Simulation summary

SrCdSn2O6 [R3] by DFT-HSE06 -> calculated band gap 3.3 eV
hexagonal Lu₂O₃ by DFT-PBEsol -> calculated band gap 3.8 eV; vs observed: Lu2O3 (cubic, Ia-3): band gap 5.8 eV
cubic Nb₄Rh₄SbAs₃ [P-43m] by DFT-PBEsol -> longitudinal sound speed in the polycrystalline material 4.921 km s⁻¹, polycrystalline shear wave velocity 1.668 km s⁻¹, θD from the mean sound velocity 216.2 K
rhombohedral CaMgSe₂ [R-3m] by DFT-PBEsol -> elastic stiffness coefficient c13 36.23 GPa, elastic stiffness coefficient c33 103.0 GPa, elastic stiffness coefficient c44 39.17 GPa, VRH Poisson's ratio 0.244, longitudinal sound speed in the polycrystalline material 5.111 km s⁻¹, polycrystalline shear wave velocity 2.976 km s⁻¹
TiAu5 [P-62m] by DFT-HSE06 -> enthalpy of formation -0.2 eV/atom
Y2CuIn [Fm-3m] by DFT-r2SCAN (remark: without LO-TO splitting) -> top zone-centre optical mode 153 cm-1
orthorhombic AlVO₄ [Cmcm] by GAM -> ε∞ (isotropic average) 4.041, long-wavelength refractive index n∞ averaged over polarisation directions 2.010
YRh2NiB [P4/mmm], -1% uniaxial strain along [100] by DFT-PBEsol -> density of states within about 0.2 eV of the Fermi energy 0.065 states/eV per atom, total energy per atom referenced to zero strain 1.341 meV atom⁻¹, uniaxial stress (tension positive) -3.144 GPa
hexagonal AuCuGa₂O₄ [P-6m2] by DFT-r2SCAN -> hole effective mass (harmonic mean over directions) 0.469 m0
tetragonal ZnHfN₂ [I4₁/amd] by DFT-PBEsol -> bulk modulus 192 GPa
rhombohedral Y₂ZrN₂ [R-3m] by rVV10 -> density of states within about 0.2 eV of the Fermi energy 0.498 states/eV per atom, Hill-averaged shear modulus GH 36.77 GPa, E_VRH 99.66 GPa, elastic stiffness coefficient c11 244.4 GPa, elastic stiffness coefficient c12 60.56 GPa, elastic stiffness coefficient c13 52.36 GPa
monoclinic Ag₂CO₃ [P2₁/m] by DFT-r2SCAN -> shortest O nearest-neighbour distance 1.288 Å, distance from oxygen to the furthest atom in its first coordination sphere 1.302 Å
orthorhombic LaScO₃ [Pnma] by DFT-PBEsol -> mean atomic volume 13 A^3/atom; vs observed: volume 13.31 Å³/atom (diffraction)
cubic CaLaAuIn [F-43m] by AM05 (remark: without LO-TO splitting) -> top zone-centre optical mode 174 cm-1
rhombohedral In₄Al₃P₄Sb₃ [R3m] by DFT-PBEsol -> mean atomic volume 27 A^3/atom
trigonal Cd₃ZnSe₂Te₂ [P3m1] by DFT-PBEsol -> Hill-averaged shear modulus GH 16.32 GPa, E_VRH 43.96 GPa, elastic stiffness coefficient c11 70.35 GPa, elastic stiffness coefficient c12 38.73 GPa, elastic stiffness coefficient c13 32.50 GPa
Sr2Ca2AsS2Cl [Imm2] by DFT-r2SCAN -> hole effective mass (harmonic mean over directions) 0.491 m0
tetragonal MgGa₂Se₄ [P-42m] by PET-OMat-S (machine-learned potential) -> min. optical phonon freq. at Γ (imag. as negative) 78.46 cm-1
hexagonal Mg₃ZnGa₂Al₃ [P-62m] by SevenNet-0 (machine-learned potential) (remark: without LO-TO splitting) -> top zone-centre optical mode 265 cm-1
hexagonal ordered In₀.₂₅Al₀.₇₅S [P6₃mc] by rVV10 -> min. optical phonon freq. at Γ (imag. as negative) 15.24 cm-1
hexagonal SrCuGa [P6₃/mmc] by DFT-PBEsol -> ρ × λ parallel to the c axis 11.72 10⁻¹⁶ Ω m²
AuPt2Sn [P4/mmm] by r2SCAN+rVV10 -> mean atomic volume 17 A^3/atom
trigonal Pt₃Ag₂Cu [P-3m1] by EAM (force field) -> mean atomic volume 15 A^3/atom
ScAgO2 [P63/mmc], +1% biaxial strain in the (0001) plane by DFT-HSE06 -> calculated band gap 3.4 eV; vs observed: unstrained ScAgO2 (R-3m): optical gap 3.8 eV (powder, diffuse reflectance)